| formula | space group | system | method | remark | result | measured |
|---|---|---|---|---|---|---|
| HfV2WO10 | P4 | - | PET-MAD-S 1.6 (machine-learned potential) | - | lowest zone-centre optic mode frequency (negative when imaginary) 65.83 cm^-1 | - |
| Ir1 Ni6 Pt1 | P4/mmm, no. 123 | in the Rh6IrPt lattice | DFT-r2SCAN | - | mean NN distance 2.679 angstrom; average nearest-neighbor distance at the 12-coordinate Ni site 2.707 angstrom | - |
| As2 Nb2 P1 | Cm, no. 8 | in the Mo2As2P lattice | r2SCAN+SOC | - | DOS within ~0.2 eV of EF 0.601 states/eV per atom | - |
| Cs1 Cu1 Se3 U1 | Cmcm, no. 63 | - | SOGGA11 | - | magnetic moment per atom 0.3 μB/atom | - |
| La1 O6 Ru1 Sb1 | P312, no. 149 | - | DFT-PBEsol | - | GH 51.80 GPa; E_Hill 138.9 GPa; elastic stiffness coefficient c11 248.9 GPa; elastic stiffness coefficient c12 138.4 GPa; elastic stiffness coefficient c13 103.7 GPa; elastic stiffness coefficient c33 163.5 GPa | - |
| In2TiBr2I4 | C2/m | - | DFT-PBEsol | - | E_form -0.9 eV per atom | - |
| B2 Fe1 Ir1 La1 | I-4m2, no. 119 | - | RPA@PBEsol | doubtful: it includes the strain energy of another functional's geometry | E_form -0.5 eV per atom | - |
| C10H12O8 | P-1 | at 4.5 GPa | DSH | - | computed band gap Eg 6.6 eV | - |
| AsSe2 | C2/m | at 2 GPa | HSE06+D3(BJ) | - | computed band gap Eg 1.0 eV | - |
| Cd2 Hg3 Sn1 Te6 | Cm, no. 8 | at 2 GPa | DFT-r2SCAN | - | DOS within ~0.4 eV of EF 0.299 states/eV per atom | - |
| Hf1 K2 O6 Po1 | Fm-3m, no. 225 | - | PET-MAD-S 1.6 (machine-learned potential) | without LO-TO splitting | maximum zone-center phonon frequency (no LO-TO splitting) 831 cm^-1 | - |
| CsLaO2 | R-3m | - | DFT-PBEsol | - | density ρ 6.129 g/cc; mean NN distance 2.616 angstrom; a-axis length 3.737 angstrom; c-axis length 20.42 angstrom; average nearest-neighbor distance at the 6-coordinate La site 2.452 angstrom | - |
| Pt4 S6 Se4 Ta1 | P3m1, no. 156 | - | r2SCAN+rVV10 | - | DOS within ~0.4 eV of EF 0.190 states/eV per atom | - |
| Gd1 Te2 | P4/nmm, no. 129 | +2% uniaxial deformation along [001] | mBEEF | doubtful | DOS within ~0.2 eV of EF 0.217 states/eV per atom | - |
| Bi2 Te3 | C2/m, no. 12 | at 1 GPa | rev-vdW-DF2 | - | a-axis length 15.60 angstrom; lattice parameter b 4.323 angstrom; c-axis length 9.764 angstrom; density ρ 8.095 g/cc; mean NN distance 2.994 angstrom; minimum distance from Bi to its nearest neighbors 2.978 angstrom | Bi2 Te3 (hexagonal, R-3m) at ambient pressure: density = 7.859 g/cm³ (298 K) |
| C6H9FO4 | P2_12_12_1, no. 19 | at 4 GPa | r2SCAN+D3(BJ) | - | atomic volume 7 A^3/atom | C6H9FO4 (P212121) at ambient pressure: volume = 8.98 Å³/atom (150 K, diffraction) |